Computed values

## NaCuSe in P4/nmm, #129
DFT (r2SCAN) results
density: 4.90 g/cm³
energy above competing phases: 41 meV/atom
cohesive energy: 3.22 eV/atom

## KYS2 in R-3m, #166
hybrid DFT (HSE06) results
calculated band gap: 3.29 eV
experimental value: KYS2 (R-3m): band gap = 4.01 eV (doped, band edge in photoluminescence excitation)

## TiOCl2 in C2/m
r²SCAN+rVV10 results
magnetic moment: 0.00 μB per atom

## Tl2Hg7Te10 in P-4m2
DFT (PBE) results
volume: 37.8 Å³ per atom

## Li2BaLaGe3 in Cmcm, #63, (0 2 1) facet
DFT (PBE) results
surface energy: 0.71 J/m²

## AcRhSi in P213, #198, (2 0 1) facet
DFT (r2SCAN) results
work function: 3.42 eV

## TmNiBC in P4/nmm, #129, (0 0 1) facet
PET-MAD results
transition-state energy for splitting NH3 by a learned potential, which relaxed the structures: -0.08 eV
adsorption energy of whole NH3 by a learned potential, which relaxed the structures: -0.77 eV
energy of NH3's fragments side by side by a learned potential, which relaxed the structures: -0.28 eV

## layer of AlIn3As2Sb2 on +0%-strained In2AsSb, starting with the anion plane
VASP (PBE) results
remark: positive if it keeps its carrier in the second material
conduction band offset: 0.145 eV

## Cu2MgGeTe4 in I-4, #82
r²SCAN+rVV10 results
volume: 28.0 Å³ per atom

## Li2Ca3S4 in P63mc, #186
DFT (r2SCAN) results
formation energy: -2.12 eV per atom

## 4H polytype of SiC containing 10^19.95 Al dopant atoms/cm³ after growth at 1200 °C in a 10^−1 bar hydrogen ambient with anion share 1
VASP (PBEsol) results
remark: hydrogen from H2 or its compound with the anion, whichever gives it the lower chemical potential
log10 of the holes per cm³: 19.32
log10 of the compensating charge per cm³: 15.16
supersaturation: 0.274 eV

## Er3Pt2 in I4/mcm, #140, (1 1 0) facet
DFT (r2SCAN) results
surface energy: 1.22 J/m²

## Ra2HgP2 in Ibam, #72
r²SCAN+rVV10 results
volume: 32.8 Å³ per atom

## Li2Lu2Cu2P3 in R-3m, #166
DFT (r2SCAN) results
density: 6.54 g/cm³
energy above competing phases: 80 meV/atom
cohesive energy: 4.30 eV/atom
states at Fermi level: 0.19 per eV per atom

## CaAuSb in P63mc, #186
r²SCAN+rVV10 results
density: 8.14 g/cm³
energy above competing phases: -112 meV/atom
cohesive energy: 3.85 eV/atom
states at Fermi level: 0.02 per eV per atom

## Ca2PbI6 in P-31m
DD-RSH-CAM with spin-orbit coupling results
calculated excess of the least direct gap over the band gap by DD-RSH-CAM: 0.00 eV

## BaCuB2O5 in C2, #5
DFT (r2SCAN) results
density: 4.24 g/cm³
energy above competing phases: 15 meV/atom
cohesive energy: 6.02 eV/atom

## rhodium monohydride in Fm-3m, #225
DFT (r2SCAN) results
volume: 8.1 Å³ per atom

## surface of H3C–Si–Si(O)(O)–F dimers strained by −0.5%
Quantum ESPRESSO (PBE, equivalent core) results
Si 2p shift of the left atom: 0.56 eV

## Ca2BiF in P21/c, #14, interstitial H atom
r²SCAN+rVV10, against HSE06's band edges results
defect's donor level, below the conduction-band bottom: 1.12 eV
defect's acceptor level, above the valence-band top: 0.44 eV
defect's deepest level, from the nearer band edge: 0.44 eV

## zinc aluminate spinel in Fd-3m, #227
DFT (r2SCAN) results
electronic permittivity behind the polarons: 3.22
static permittivity behind the polarons: 8.6
mean energy of the longitudinal polar phonons: 93 meV

## BaSbO2I in P4/nmm, #129
r²SCAN+rVV10 results
density: 5.88 g/cm³
cohesive energy: 4.32 eV/atom

## SrGaGeH in P3m1, #156
r²SCAN+rVV10 results
density: 5.08 g/cm³
energy above competing phases: -51 meV/atom
cohesive energy: 3.45 eV/atom

## CdI2-type zinc hydroxide, (0001) facet
r²SCAN+rVV10 results
surface energy: 0.33 J/m²